Crystal	Symmetry	Case	Method	Remark	Result	observed
Bi6ZnO7(PO4)2	C2	Cl on O's site, site 4c at 0.07 0.91 0.71	r²SCAN with HSE06 band edges	further charges may be stable	charge-state transition level (+1/0) referenced to the VBM 3.13 eV; charge-state transition level (+1/0) under the CBM 0.92 eV	-
ordered MgSe0.5S0.5	R-3m, No. 166	Mg vacancy defect, in the growth that favours it most	r²SCAN with HSE06 band edges	-	midgap formation energy 0.08 eV	-
Cu0.625Ag0.375AlSe2	I-42d	random alloy	r2SCAN	-	average Cu–Se nearest-neighbor distance 2.44 Å; average Ag–Se nearest-neighbor distance 2.63 Å	-
HfO2	Pca21	Al on Hf's site next to Mg on Hf's site	HSE06	the host may rearrange around Al_Hf–Mg_Hf(0); the host may rearrange around Mg_Hf(0)	binding energy Eb (positive = bound) for (Al_Hf–Mg_Hf)^{×} from Al_Hf^{×} + Mg_Hf^{×} 1.30 eV	-
Nb4SnBa6O18	R-3m, No. 166	(10-17) facet, outermost layer BaO, subsurface O and Ba, from the bulk band edges	HSE06	-	EA 1.2 eV	-
LiNaCO3	P1, No. 1	(001) facet, outermost layer Na, subsurface O, from the bulk band edges	HSE06	-	EA -0.8 eV	-
InNi2Zr2Sb	I-42d, No. 122	(001) facet, outermost layer Zr2InSb, subsurface 2 Ni, from the bulk band edges	HSE06	-	IP 4.5 eV	-
filled skutterudite Ru4LaSb12	-	palladium dissolved at low concentration	r2SCAN	it replaces Ru; with a chemical potential of -0.98 eV for the replaced atom	enthalpy of solution from the pure element -1.88 eV	-
Ta0.733V0.267Ru	P4/mmm, No. 123	disordered solid solution	r2SCAN	-	ΔEf -0.4 eV per atom	-
InSb2S4Cl	C2/m, No. 12	Te-on-Sb substitution, site 4i at 0.2 0 0.1, in the growth that favours it most	r²SCAN+rVV10 with HSE06 band edges	-	defect formation energy of the +1 charge state for EF at the valence band edge -0.75 eV; defect formation energy of the -1 charge state for EF at the valence band edge 2.21 eV	-
KSb2Se4	P-1, No. 2	(011) facet, outermost layer Se, subsurface Se and K, from the bulk band edges	HSE06	-	IP 4.9 eV	-
ordered Mg0.5Zn0.5O	I-42d, No. 122	(102) facet, outermost layer MgZnO2, subsurface MgZnO2, from the bulk band edges	HSE06	-	IP 6.9 eV	-
InYO3	Pnma, No. 62	(001) facet, outermost layer O, subsurface 2 O and Y	r2SCAN	-	E_surf 1.4 J m-2	-
mitrofanovite Pt3Te4	-	-	r²SCAN+rVV10	-	cell volume per atom 24 Å^3/atom	volume = 23.21 Å³/atom (diffraction)
NiPdGe	P4/nmm	dilute V solute	r2SCAN	it replaces Pd; with a chemical potential of -0.78 eV for the replaced atom	enthalpy of solution from the pure element 0.13 eV	-
MgSe2O5	Pbcn, No. 60	H interstitial defect	r²SCAN with HSE06 band edges	-	300 K emission peak width (FWHM) for capture of a VBM hole by the 0 charge state 0.74 eV	-
ScLiO2	I4_1/amd, No. 141	-	r²SCAN with HSE06 band edges	-	p-type pinning level above the valence band edge 1.29 eV; depth of the n-type pinning level below EC 0.22 eV	-
Ba2Si	Pnma, No. 62	(001) facet, outermost layer Ba, subsurface Si	r2SCAN	-	E_surf 0.5 J m-2	-
Ba2Ni3O8	C2/m	(110) surface, ending in O over O and Ba, from the bulk band edges	r²SCAN+U	-	IP 4.1 eV	-
ScVO4	Cmcm	Co on Sc's site	r²SCAN with HSE06 band edges	further charges may be stable	charge-state transition level (+2/+1) referenced to the VBM 0.56 eV; charge-state transition level (+2/+1) under the CBM 4.07 eV; charge-state transition level (+1/0) referenced to the VBM 1.40 eV; charge-state transition level (+1/0) under the CBM 3.23 eV; charge-state transition level (0/−1) referenced to the VBM 2.35 eV; charge-state transition level (0/−1) under the CBM 2.28 eV	-
AlScLa2O6	P2_1/c, No. 14	H interstitial defect, in the growth that favours it most	r²SCAN with HSE06 band edges	-	defect formation energy of the +1 charge state for EF at the valence band edge -1.17 eV; defect formation energy of the -1 charge state for EF at the valence band edge 6.52 eV	-
PdLi2	P6/mmm, No. 191	(10-10) facet, outermost layer Li, subsurface Pd	r2SCAN	-	E_surf 0.7 J m-2	-
ordered Mg0.25Cd0.25Zn0.5Te	I-42m, No. 121	antisite Zn on the Mg sublattice, in the growth that favours it most	r²SCAN+rVV10 with HSE06 band edges	-	defect formation energy of the +2 charge state for EF at the valence band edge 0.89 eV; defect formation energy of the 0 charge state for EF at the valence band edge -0.04 eV	-
theta-Al2O3	-	-	r2SCAN	-	ΔEf -3.3 eV per atom	Al2O3 (phase not stated): formation enthalpy = -1676 kJ/mol, or -3.474 eV/atom (298.15 K)
CuGeAsS	R3m, No. 160	(10-11) facet, outermost layer Cu, subsurface S	r2SCAN	-	work function φ 5.4 eV	-
beta-Si3N4	P6_3/m, No. 176	defect pair of a N vacancy defect and a B-on-Si substitution	HSE06	-	binding energy Eb (positive = bound) for Fermi energy at the valence band edge 3.25 eV; binding energy Eb (positive = bound) for Fermi energy at mid-gap 2.81 eV; binding energy Eb (positive = bound) for neutral defects 4.89 eV	-
Al4Sb3As	P-43m	As vacancy	r²SCAN+rVV10 with HSE06 band edges	further charges may be stable	300 K emission peak width (FWHM) for capture of a VBM hole by the 0 charge state 0.34 eV	-
Bi3Ca5F	I4/mcm, No. 140	Ca vacancy defect, site 16l at 0.15 0.65 0.14	r²SCAN+rVV10 with HSE06 band edges	further charges may be stable	number of unpaired spins in charge state -1 1; number of unpaired spins in charge state -2 0.00	-
rock-salt ScAs	Fm-3m	(111) surface, ending in half a plane of As over Sc	r2SCAN	-	shift of the outer As atoms toward the vacuum, relative to the slab midplane -0.07 Å	-
V2Sr2O7	C2/m, No. 12	Ni-on-vanadium substitution	HSE06	-	charge-state transition level (−1/−2) referenced to the VBM 2.80 eV; charge-state transition level (−1/−2) under the CBM 2.09 eV; charge-state transition level (−2/−3) referenced to the VBM 4.15 eV; charge-state transition level (−2/−3) under the CBM 0.75 eV	-
Mn7C3	Pnma, No. 62	-	r2SCAN	-	magnetic moment per atom 0.0 Bohr magnetons per atom	-
LaIr3Si7	R-3c	(11-23) surface, ending in Si over 2 Si, from the bulk band edges	HSE06	-	EA 3.9 eV	-